DFT results

Te4Se5 in P1, P1 order with 22% unlike pairs by PBE (remark: doubtful: it includes the strain energy of another functional's geometry) -> E<sub>form</sub> 0.04 eV per atom
Eu<sub>6</sub>Mg<sub>23</sub>C in Fm-3m by PBE+U -> E<sub>form</sub> -0.03 eV per atom
ZnSnO2 in P4/nmm by MACE-MPA-0+D3(BJ) (machine-learned potential) -> E<sub>form</sub> -1.35 eV per atom
Na<sub>6</sub>CTe in Pmmm by PBE (remark: doubtful: it includes the strain energy of another functional's geometry) -> E<sub>form</sub> 0.21 eV per atom
GaNi<sub>2</sub>Ge<sub>4</sub> in P4/mbm by PBE -> E<sub>form</sub> 0.09 eV per atom
Ga4Se3S in P3m1 by PBE+D3(BJ) -> E<sub>form</sub> -0.59 eV per atom
PbSnGe<sub>2</sub> in Pmm2 by MACE-MPA-0 (machine-learned potential) -> E<sub>form</sub> 0.17 eV per atom
Bi<sub>2</sub>Ni<sub>2</sub>S<sub>3</sub>Se<sub>3</sub> in R3 by LDA (remark: doubtful: it includes the strain energy of another functional's geometry) -> E<sub>form</sub> -0.28 eV per atom
NiCuSn2 in Pnnm by WC -> E<sub>form</sub> -0.08 eV per atom
perovskite NaSbO3 in Pnma, started as Pnma by PBEsol -> E<sub>form</sub> -1.57 eV per atom
ZrSiC2 in P63mc by PBEsol -> E<sub>form</sub> 0.00 eV per atom
Cu4In7Sn in P-43m by PBE -> E<sub>form</sub> -0.01 eV per atom
In<sub>2</sub>PSb in R3m by PET-MAD-S 1.6+D3(BJ) (machine-learned potential) -> E<sub>form</sub> -0.23 eV per atom
KInP<sub>2</sub>O<sub>7</sub> (potassium indium diphosphate) in C2 by PBE (remark: doubtful: it includes the strain energy of another functional's geometry) -> E<sub>form</sub> -2.06 eV per atom
Ni<sub>13</sub>Y<sub>4</sub>C<sub>4</sub> in Cmmm by PBE -> E<sub>form</sub> -0.34 eV per atom
RuTiO<sub>3</sub> in Cc by revTPSS (remark: doubtful: it includes the strain energy of another functional's geometry) -> E<sub>form</sub> -1.98 eV per atom
ZnCdSe<sub>2</sub> in P-4m2 by PBEsol -> E<sub>form</sub> -0.60 eV per atom
OsCaO<sub>3</sub> in I4/mcm by PBE -> E<sub>form</sub> -1.69 eV per atom
Al<sub>2</sub>InScN<sub>4</sub> in Ama2 by PET-OMat-S (machine-learned potential) -> E<sub>form</sub> -1.06 eV per atom
CdAl2Se2Te2 in C2 by SevenNet-0 (machine-learned potential) -> E<sub>form</sub> -0.67 eV per atom
LiNbO<sub>3</sub> (lithium niobate) in C2/c by PBE (remark: doubtful: it includes the strain energy of another functional's geometry) -> E<sub>form</sub> -2.56 eV per atom [experiment: LiNbO3 (rhombohedral, R3c): formation enthalpy = -1342 kJ/mol (powder, 298 K, oxide melt solution calorimetry with thermochemical cycle)]
Sn<sub>2</sub>CdCaLi<sub>4</sub> in R-3m by PBEsol -> E<sub>form</sub> -0.44 eV per atom
Mn<sub>2</sub>SSe in C222 by SevenNet-l3i5 (machine-learned potential) (remark: doubtful) -> E<sub>form</sub> -0.45 eV per atom
SnSi7 in Cm by PET-OMAD-S (machine-learned potential) -> E<sub>form</sub> 0.07 eV per atom
CuLi<sub>6</sub>Cl<sub>8</sub> in Fm-3m by MACE-MPA-0 (machine-learned potential) -> E<sub>form</sub> -1.64 eV per atom
Li<sub>2</sub>H<sub>2</sub>SbCl in Pm by PBEsol (remark: doubtful: it includes the strain energy of another functional's geometry) -> E<sub>form</sub> -0.56 eV per atom
Zn<sub>3</sub>MgS<sub>4</sub> in Pm-3m by SevenNet-0 (machine-learned potential) -> E<sub>form</sub> -0.73 eV per atom
Si2GeSn in R3m by PBE -> E<sub>form</sub> 0.11 eV per atom
SnPbP<sub>2</sub> in R3m by PBE+D3(BJ) -> E<sub>form</sub> 0.13 eV per atom
Al<sub>3</sub>In<sub>3</sub>P<sub>5</sub>As in Pmm2 by r2SCAN (remark: doubtful: it includes the strain energy of another functional's geometry) -> E<sub>form</sub> -0.53 eV per atom
Re<sub>3</sub>Mo in Pmm2 by PBE -> E<sub>form</sub> 0.13 eV per atom
MgBaAs in I4/mmm by PBE -> E<sub>form</sub> -0.35 eV per atom